formula, symmetry, case, experiment, functional, remark, volume [Å³/atom]
CaMg5As4, P-3m1, -4.5% biaxial strain in the (10-10) plane, -, MACE-MPA-0 (machine-learned potential), -, 21.7
ThCr2Si2-type LaCo2P2, -, 6 GPa, -, AM05, doubtful: it relaxed to a cell whose proportions differ from the given one's by over 8%, 14.2
L12 PdCu3, -, 3 GPa, PdCu3 (Pm-3m) at ambient pressure: volume 12.56 Å³/atom (diffraction), DFT (PBEsol), -, 12.0
Pb2Cd2S3Te, Pm, +4.5% uniaxial strain along [010], -, SevenNet-0 (machine-learned potential), -, 32.0
cubic ordered MoGe0.25Sn0.75, #215, -, -, DFT (PBEsol), -, 27.3
orthorhombic Cd2HgZnS4, #25, -, -, HSE06 hybrid DFT, -, 24.1
tetragonal TaVTi4Ga2, #139, -, -, SevenNet-l3i5 (machine-learned potential), doubtful: it relaxed to a cell whose proportions differ from the given one's by over 8%, 16.1
Hf2PdN, R-3m, -, -, r2SCAN meta-GGA, -, 15.2